Simulation summary

- Pb3Ca [Pm-3m]: r²SCAN atomic volume 30 Å³ per atom; vs expt.: volume 29.25 Å³/atom (diffraction)
- In2PAs [Pm]: GFN1-xTB (tight binding) atomic volume 27 Å³ per atom
- Cs3K3As2 [R-3m]: r²SCAN atomic volume 52 Å³ per atom
- Bi2AlSr [P4/mmm]: r²SCAN atomic volume 30 Å³ per atom
- PdCoSi [P4/nmm]: MS-PBEl atomic volume 12 Å³ per atom
- BiInAu2 [Pmmm]: optPBE-vdW atomic volume 26 Å³ per atom
- Zn2CdMg3S6 [Cm]: PET-OMAD-S (machine-learned potential) atomic volume 22 Å³ per atom
- LuY7C3N [R3m]: HSE06 atomic volume 22 Å³ per atom